DFT results

Crystal  Space group  Case  Method  Remark  Computed E_g [eV]  experiment
ScGeSbSe₄  Cm, monoclinic  -  rev-vdW-DF2  doubtful: the gap is so narrow that the bands may be crossed or inverted  0.0  -
Ga₂SeS  R3m, rhombohedral  -  HSE06@PBE  -  1.9  -
Mg₂SiGeO₆  R3, rhombohedral  -  GW (G0W0@PBE)  -  7.6  -
antifluorite magnesium silicide(110) slab  -  t_film = 6.7 Å  PBE+D3(BJ)  -  0.0  bulk Mg2Si (Fm-3m): band gap 0.77 eV (extrapolated to 0 K)
NaInSeTe(100) slab  C2/m, monoclinic  t_film = 12.0 Å  HSE06@PBE  -  2.4  -
Ga8Se7S  Cm  sheet, 2 layers  HSE06@PBE  -  2.2  -
AuInSe₂(11-20) slab  R3m, rhombohedral  t_film = 8.6 Å  PBE  -  1.1  -
SnBiSbTe4  R3m  sheet, 2 layers  rVV10  -  0.4  -